CdZn2Te2Se (space group P3m1)
functional: PET-OMat-S+D3(BJ) (machine-learned potential)
CdZn₂Se₃–CdZn₂Te₃ mixing energy (P3m1 endmembers as reference): 27.43 meV/atom

CoNiCu (space group I4mm, No. 107), (110) surface, film thickness 5.2 Å
functional: EAM (force field)
specific surface energy: 1.81 J/m²

Mg₂ZnO₃ (space group Immm, No. 71)
functional: PBE+D3(BJ)
remark: doubtful: it includes the strain energy of another functional's geometry
formation energy from the elements: -2.33 eV/atom

Pd4SiGe3 (space group Pm)
functional: DFT (PBEsol)
Si–neighbour distance averaged over the 8 closest atoms: 2.605 angstrom
Ge–neighbour distance averaged over the 8 closest atoms: 2.646 angstrom

Ti₃NbN₄ (space group P4/mmm, No. 123)
functional: DFT (PBE)
a: 3.043 angstrom
lattice parameter c: 8.574 angstrom
mass per unit volume: 6.120 g/cc
mean NN distance: 2.115 angstrom
smallest interatomic separation: 2.097 angstrom

rutile TiO2 (space group P42/mnm), (110) surface, 9.7 Å film
functional: PW91
EA: 5.96 eV
measured: TiO2 (rutile, P42/mnm): electron affinity 4 eV (single crystal, vacuum-reduced n-type, derived using Au work function 4.9 eV, Au Schottky barrier height)

CdZnS2 (space group R3m), (11-20) surface, 7.9 Å film
functional: DFT-LDA
specific surface energy: 0.49 J/m²

MnFeNi (space group P3m1, No. 156)
functional: DFT-LDA
remark: doubtful: it includes the strain energy of another functional's geometry
formation energy from the elements: -0.02 eV/atom

PtNiGe₂ (space group Pmc2₁, No. 26)
functional: DFT (PBE)
average DOS within approximately ±0.2 eV of the Fermi level: 0.266 states/eV per atom

ordered Ge₀.₂₅Si₀.₇₅O₂ (space group Cmmm, No. 65), boron replacing silicon (site 2 of 2), substitution level 1/6
functional: revPBE+D3(BJ)
calculated largest Eg near the Fermi energy: 3.603 eV
calculated gap between the highest occupied and lowest unoccupied levels: 0.000 eV

Al₃PAs₂ (space group Imm2, No. 44), tin replacing aluminum (next to 2 As and 2 P), substitution level 1/15
functional: rev-vdW-DF2
calculated largest Eg near the Fermi energy: 1.415 eV
calculated gap between the highest occupied and lowest unoccupied levels: 0.000 eV

BaHCl, (100)-oriented film, roughly 9 angstroms thick
functional: r2SCAN meta-GGA
EA: 0.93 eV

half-Heusler NiMnSb (space group F-43m), (110) surface, 6.2 Å film
functional: r2SCAN meta-GGA
remark: doubtful: it includes the strain energy of another functional's geometry
specific surface energy: 1.31 J/m²

SnMoS₄ (space group Cm, No. 8)
functional: optB88-vdW
remark: doubtful: it includes the strain energy of another functional's geometry
formation energy from the elements: -0.48 eV/atom

cubic Ti₂C
functional: DFT (PBEsol)
a: 8.548 angstrom
measured: a = 8.6 Å (ordered carbon vacancies, 33 at.% C)

CsCl-type SmCd (space group Pm-3m), (110) surface, 5.4 Å film
functional: DFT (PBEsol)
average DOS within approximately ±0.2 eV of the Fermi level: 5.294 states/eV per atom
electron spin polarization in an energy window around EF: 85.68 %
highest spin moment of any atom: 5.621 μ_B

HfSnSiGeO₈ (space group I4̄m2, No. 119)
functional: DFT (PBE)
remark: doubtful: it includes the strain energy of another functional's geometry
formation energy from the elements: -2.27 eV/atom

ordered Sc₀.₆Al₀.₄N (space group C2/m, No. 12), (100) surface, film thickness 4.4 Å
functional: DFT (PBEsol)
mean NN distance: 1.947 angstrom
slab thickness between the outermost nuclei: 3.200 angstrom
smallest interatomic separation: 1.830 angstrom

BN (space group P6̄m2, No. 187), carbon replacing nitrogen (site 1 of 2), 7.14% C substitution
functional: HSE06 hybrid DFT
calculated largest Eg near the Fermi energy: 3.064 eV
calculated gap between the highest occupied and lowest unoccupied levels: 1.243 eV
total spin moment ms of the cell: 0.999 μ_B
highest spin moment of any atom: 0.318 μ_B
measured: undoped BN (P-6m2): optical gap 6.04 eV (deep-UV cryogenic micro-photoluminescence of the exciton)

Ni₃Sn (space group P6₃/mmc, No. 194), (0001) surface, film thickness 4.2 Å
functional: DFT (PBEsol)
vacuum work function: 4.74 eV

Cd2HgSTe2 (space group Imm2), (010) surface, 6.7 Å film
functional: DFT (PBEsol)
specific surface energy: 0.29 J/m²

BaPCl (space group Cc, No. 9), sulfur replacing chlorine, ε_biaxial = -3%, strain plane (001) in the ordered-cell basis, S doping level 12.5%
functional: HSE06@PBE
remark: doubtful
total spin moment ms of the cell: 1 μ_B

ordered PbSe₀.₅Te₀.₅ (space group R3̄m, No. 166), (112̄0) surface, film thickness 4.4 Å
functional: DFT-LDA
calculated Eg (direct): 1.347 eV
measured: bulk PbSe0.5Te0.5 (alloy, Fm-3m): band gap 0.3 eV (300 K, optical gap)

B6N3AsP2 (space group P31m), (10-10) surface, 8.7 Å film
functional: DFT (PBE)
calculated Eg (direct): 0.636 eV

In₃GaAl₂N₆ (space group P3m1, No. 156), scandium replacing indium (site 3 of 3), substitution level 1/9
functional: DFT (PBEsol)
substitution energy E_sub: -3.54 eV

KBi₄O₆I (space group P6/mmm, No. 191)
functional: r2SCAN meta-GGA
effective mass of electrons: 0.35 m₀

zinc-blende TaC, (110) surface, film thickness 11.8 Å
functional: DFT-LDA
mean NN distance: 2.035 angstrom
slab thickness between the outermost nuclei: 10.24 angstrom
smallest interatomic separation: 2.000 angstrom

In4AlP5 (space group Cm), neutral P vacancy (site 2 of 5), 30-atom cell, from the pure elements
functional: SevenNet-l3i5 (machine-learned potential)
formation enthalpy: 2.01 eV

Sr2GaTaO6 (space group P4/mcc)
functional: DFT (PBEsol)
effective mass of electrons: 1.23 m₀

CaMg₂Bi₂ (space group P3̄m1, No. 164), (112̄0) surface, film thickness 9.5 Å
functional: DFT (PBEsol)
EA: 3.50 eV

rhombohedral Sb₂Se₃
functional: PBE+D3(BJ)
volume per atom: 26.1 Å3/atom
measured: Sb2Se3 (Pnma): volume 26.92 Å³/atom (diffraction)

antiperovskite Sr₃NBi
functional: DFT (PBE)
volume per atom: 29.1 Å3/atom